In experiments on unstrained AgInO2 (R-3m), the volume is 14.63 Å³/atom (diffraction). With BLYP, we obtain for delafossite AgInO2 (space group R-3m) (-3% uniaxial strain along [11-20]) an average volume per atom of 15.8 Å³ per atom.
In experiments on NiAl (Pm-3m), the volume is 11.96 Å³/atom (diffraction). With HSE12s, we obtain for nickel monoaluminide (space group #59) an average volume per atom of 12.2 Å³ per atom.
Calculations on BeHgZn3S5 (beryllium mercury zinc sulfide) (space group #160) with DFT-PBEsol yield an average volume per atom of 19.3 Å³ per atom.
With DFT-PBEsol, we obtain for EuMg6In2 intermetallic (space group #123) an average volume per atom of 24.7 Å³ per atom.
Calculations on GeNO2Y (space group #74) with DFT-PBEsol yield an average volume per atom of 10.7 Å³ per atom.
Calculations on Cl4SSc4Se3 (space group #42) ((001) plane strained biaxially by +2%) with r2SCAN+D3(BJ) yield an average volume per atom of 24.9 Å³ per atom.
Calculations on PtAu intermetallic (space group #59) with MACE-MPA-0 (machine-learned potential) yield an average volume per atom of 16.8 Å³ per atom.
Calculations on Be3SeTe3Zn (space group #6) ((100) plane strained biaxially by +2%) with DFT-PBEsol yield an average volume per atom of 22.8 Å³ per atom.